DFT results

DFT (r2SCAN) run on BaPdZn2 (R3m) finished: intrinsic resistivity at 300 K = 30.7 μΩ·cm
DFT-PBEsol run on PtSr2Zn (Amm2) finished: intrinsic resistivity at 300 K = 19.7 μΩ·cm
DFT-PBEsol run on C4Ti3V (Cmmm) finished: intrinsic resistivity at 300 K = 21.9 μΩ·cm
DFT (r2SCAN) run on AlCu2Ni (I4/mmm) finished: intrinsic resistivity at 300 K = 6.3 μΩ·cm
DFT-PBEsol run on In2MgSc3 (P4/mmm) finished: intrinsic resistivity at 300 K = 34.4 μΩ·cm
DFT-PBEsol run on Ag3Cu (Pmm2) finished: intrinsic resistivity at 300 K = 2.9 μΩ·cm
DFT (r2SCAN) run on AlCu (Cm) finished: intrinsic resistivity at 300 K = 8.4 μΩ·cm [expt.: AlCu (C2/m): resistivity 8.7 μΩ cm (295 K)]
DFT (r2SCAN) run on ordered Ba0.2Sr0.8 (R-3m) (remark: doubtful) finished: intrinsic resistivity at 300 K = 61.2 μΩ·cm
DFT-PBEsol run on AlAuNiZr (P-3m1) finished: intrinsic resistivity at 300 K = 36.2 μΩ·cm
DFT (r2SCAN) run on CuSnTe2 (R-3m) finished: intrinsic resistivity at 300 K = 25.5 μΩ·cm
DFT (r2SCAN) run on N4WZr3 (Pmm2) finished: intrinsic resistivity at 300 K = 47.5 μΩ·cm
DFT-PBEsol run on Pt3Re (I4/mmm) finished: intrinsic resistivity at 300 K = 10.1 μΩ·cm
DFT (r2SCAN) run on GaMgPt6 (P4/mmm) finished: intrinsic resistivity at 300 K = 23.0 μΩ·cm
DFT (r2SCAN) run on CInTaTi (P-6m2) finished: intrinsic resistivity at 300 K = 27.1 μΩ·cm
DFT-PBEsol run on Cu3Pt (I4/mmm) finished: intrinsic resistivity at 300 K = 2.8 μΩ·cm [expt.: Cu3Pt (Fm-3m): resistivity 1.8 μΩ cm (298 K, disordered, phonon part only)]
DFT (r2SCAN) run on B4TaY (P6/mmm) finished: intrinsic resistivity at 300 K = 8.2 μΩ·cm
DFT-PBEsol run on Ir7Cu (Fm-3m), on the lattice of Pt7Cu finished: intrinsic resistivity at 300 K = 19.8 μΩ·cm
DFT-PBEsol run on AuCoIn3 (P3m1), 6 GPa finished: intrinsic resistivity at 300 K = 9.3 μΩ·cm
DFT-PBEsol run on Ag2Cu3Sr (P6/mmm) finished: intrinsic resistivity at 300 K = 9.6 μΩ·cm
DFT-PBEsol run on AgGaPdPt (P4mm), in the PtPdAgAl lattice finished: intrinsic resistivity at 300 K = 4.3 μΩ·cm
DFT (r2SCAN) run on Al3Y2Zn (P3m1) finished: intrinsic resistivity at 300 K = 47.6 μΩ·cm
DFT-PBEsol run on Pd2Ga2Al (P-3m1) finished: intrinsic resistivity at 300 K = 9.8 μΩ·cm
DFT-PBEsol run on AlScZn2 (P4/mmm), in the ScZn2Ga lattice finished: intrinsic resistivity at 300 K = 14.0 μΩ·cm
DFT (r2SCAN) run on B4N3P (P3m1) (remark: doubtful) finished: intrinsic resistivity at 300 K = 52.7 μΩ·cm
DFT (r2SCAN) run on Ga3LaRu2 (P6/mmm) finished: intrinsic resistivity at 300 K = 52.0 μΩ·cm
DFT (r2SCAN) run on HfN6Ta5 (P-6m2) finished: intrinsic resistivity at 300 K = 37.8 μΩ·cm
DFT (r2SCAN) run on As2Cu2K (I4/mmm) finished: intrinsic resistivity at 300 K = 21.2 μΩ·cm
DFT-PBEsol run on TiNb2Mo5 (I4/mmm) finished: intrinsic resistivity at 300 K = 5.8 μΩ·cm
DFT-PBEsol run on AgPd (Pmma) finished: intrinsic resistivity at 300 K = 3.4 μΩ·cm
DFT-PBEsol run on TiCuZnAl (F-43m), on the lattice of TiPdZnAl finished: intrinsic resistivity at 300 K = 27.5 μΩ·cm
DFT-PBEsol run on Ge2PdSrZn (I-4m2) finished: intrinsic resistivity at 300 K = 19.6 μΩ·cm
DFT-PBEsol run on AlBa2Mg3 (R-3m) finished: intrinsic resistivity at 300 K = 59.3 μΩ·cm